thallium antimony sulfide [#15] by r2SCAN+rVV10 -> cell volume per atom 27.2 Å³ per atom [expt.: TlSbS2 (P-1): volume = 26.66 Å³/atom (diffraction)]
Gd3Ni2 [Pnma] by DFT-PBE -> cell volume per atom 23.6 Å³ per atom [expt.: Gd3Ni2 (C2/m): volume = 23.18 Å³/atom (293 K, diffraction)]
MgSm2S4 [#227] by DFT-PBE -> cell volume per atom 26.3 Å³ per atom
SnCo3Y2 [#194] by DFT-PBEsol -> cell volume per atom 16.6 Å³ per atom
PbBiO2Cl [I4mm] by r2SCAN+rVV10 -> cell volume per atom 19.1 Å³ per atom [expt.: PbBiO2Cl (Cmcm): volume = 19.49 Å³/atom (diffraction)]
Mo3LiAsS5 [#36] by DFT (r2SCAN) -> cell volume per atom 18.5 Å³ per atom
GaIr2CeSi [#129] by DFT-PBE -> cell volume per atom 17.8 Å³ per atom
K7Si3C32F21 [#143] by r2SCAN+rVV10 -> cell volume per atom 12.8 Å³ per atom
IrTm2Li3 [#123] by DFT-PBE -> cell volume per atom 21.6 Å³ per atom
FeLiF4 [#13] by r2SCAN+U -> cell volume per atom 11.9 Å³ per atom
Sc4ZrTl3 [I4/mcm] by DFT (r2SCAN) -> cell volume per atom 23.3 Å³ per atom
IrZnLi4O6 [#5] by hybrid DFT (HSE06) -> cell volume per atom 9.1 Å³ per atom